At the HSE06 level, the (001) surface plane of BiCoO₃ (Pnma, no. 62) (10.6 Å film) shows a calculated E_g of 1.58 eV. As measured, bulk BiCoO3 (tetragonal perovskite, P4mm) has a band gap of 1.7 eV (powder, soft X-ray emission and absorption).
At the LDA level, Ge substituting for Ga (next to 2 N) in Ga3NAs2 (C2221) (1 in 12) shows a calculated energy of the lowest unoccupied state relative to the highest occupied state of 0.000 eV.
At the HSE06 level, Lu substituting for Sc in ScNi2Ag (P4/mmm) (12.5% Lu) (remark: doubtful: differences from other cells or methods may come from unequal k-meshes, smearings or other settings) shows an electronic density of states near the Fermi level (within about 0.4 eV) of 0.296 states/eV per atom.
At the HISS level, the V_Se× defect (next to 2 Al and 1 As) in AlAsSe₃ (C2/m, no. 12) (30-atom cell) shows a calculated widest band gap in the vicinity of the Fermi level of 1.449 eV and a calculated energy of the lowest unoccupied state relative to the highest occupied state of 0.663 eV.
According to DD-PBE0, the W_Zr defect in scheelite-type ZrGeO₄ (1 in 4) (remark: doubtful: the run may have ended in a false, metastable or unconverged electronic or spin state) has a calculated widest band gap in the vicinity of the Fermi level of 2.642 eV, a calculated energy of the lowest unoccupied state relative to the highest occupied state of 2.642 eV, a total spin moment per cell of 2 μB and a highest spin magnetic moment among all atomic sites of 1.234 μB.
At the r2SCAN level, Sc4BiSbS2 (C2/c) shows a V/N of 22.2 Å³/atom.
At the AM05 level, La2NiAu3Ge4 (P-4m2) shows an electronic density of states near the Fermi level (within about 0.4 eV) of 0.485 states/eV per atom.
According to N12, the (112̄0) surface plane of Ti₃AgTe₆ (R3̄, no. 148) (13.1 Å film) (remark: doubtful: it includes the strain energy of another functional's geometry) has a surface energy γ of 0.34 J/m2.
According to r2SCAN, the (101̄1) surface plane of Hf₂Zr₃N₄ (P3̄m1, no. 164) (5.4 Å film) has an electronic density of states near the Fermi level (within about 0.2 eV) of 0.539 states/eV per atom.
According to sX-LDA, ordered PtS₁.₅Se₀.₅ (P2₁/m, no. 11) has a calculated lowest direct band-gap energy E_dir of 0.854 eV.
At the optB88-vdW level, the (100) surface plane of MgLaSn (P4/nmm, no. 129) (4.6 Å film) shows an electronic density of states near the Fermi level (within about 0.2 eV) of 0.897 states/eV per atom.
According to r2SCAN, the Au_Co defect (site 1 of 3) in Co₃NiP₄ (Pm, no. 6) (1 in 12) has a cell length a of 5.044 angstrom, a unit cell dimension b of 3.328 angstrom, a c of 5.684 angstrom, an average distance from the impurity site to the 10 nearest atoms of 2.605 angstrom and a relative variation of the volume per atom of 3.980 %.